tantalum bismuth oxide Ta6Bi2O (space group P-4m2, no. 115) | r²SCAN, intrinsic part, bands filled at 300 K | spin Hall conductivity in r2SCAN: -794 ħ/e S/cm | spin Hall conductivity in r2SCAN with the spin along its own flow: 252 ħ/e S/cm
MoTe2 (molybdenum ditelluride) (space group P21/m, no. 11) | r²SCAN+rVV10 | volume: 26 Å³ per atom [measured: MoTe2 (P63/mmc): volume 24.96 Å³/atom (diffraction)]
Sc-W-Ir-Hg compound Sc5W3IrHg (space group R3m, no. 160) | r²SCAN+rVV10 | formation energy: 0.1 eV per atom
gamma-GeTe (space group Pnma) | r²SCAN+rVV10 | formation energy: 0.0 eV per atom [measured: GeTe (R3m): formation enthalpy -7.8 kcal/mol, or -0.169 eV/atom (298 K)]
silver tin antimonide AgSn2Sb3 (space group Cc, no. 9), (101) slab | r²SCAN+rVV10 | surface energy: 0.6 J/m²
gold oxide AuO (space group P42/mmc, no. 131), (102) slab | r²SCAN | work function: 6.0 eV
Mn-Fe-Al compound Mn2Fe3Al3 (space group Cmmm, no. 65) | r²SCAN | density: 5.83 g/cm³ | energy above competing phases: 43 meV/atom | cohesive energy: 4.12 eV/atom | states at Fermi level: 0.52 per eV per atom
Y2Cu2O5 (space group Pmmn), temperature: 300 | HSE (remark: without scattering by spins) | lattice thermal conductivity in its best direction at 300 K by the Boltzmann equation in HSE06: 7.11 W/(m K) | mean lattice thermal conductivity with one isotope of each element at 300 K by the Boltzmann equation in HSE06: 5.86 W/(m K) | lattice thermal conductivity along a at 300 K by the Boltzmann equation in HSE06: 5.85 W/(m K) | lattice thermal conductivity along b at 300 K by the Boltzmann equation in HSE06: 7.11 W/(m K) | lattice thermal conductivity along c at 300 K by the Boltzmann equation in HSE06: 4.58 W/(m K)
Sc2Si4O11 (space group C2221) | r²SCAN | density: 3.24 g/cm³ | energy above competing phases: 34 meV/atom | cohesive energy: 6.67 eV/atom
chalcopyrite MgSiP2 (space group I-42d) | r²SCAN+rVV10 | net magnetic moment: 0.0 μB per atom
Cs8KYZr3Sb8 (space group C2, no. 5) | r²SCAN | volume: 47 Å³ per atom
rock-salt silver chloride (space group Fm-3m, no. 225) | HSE | theoretical least direct gap: 4.53 eV [measured: smallest direct gap 5.1 eV (roughly, at an unstated temperature, from the absorption edge)]
lutetium nickel oxide LuNi2O4 (space group Fd-3m, no. 227) | r²SCAN, for the best-conducting or the mean polarisation | energy of the lowest plasmon for the best-conducting or the mean polarisation: 1.13 eV
AgGaHfS4 (space group Imma), (211) surface | r²SCAN+rVV10 | surface energy: 0.7 J/m²
Y3NTe3 (space group P21/c, no. 14) | r²SCAN+rVV10 | volume: 28 Å³ per atom
indium gallium selenide InGaSe3 (space group C2/m, no. 12) | r²SCAN+rVV10 | theoretical least direct gap: 0.30 eV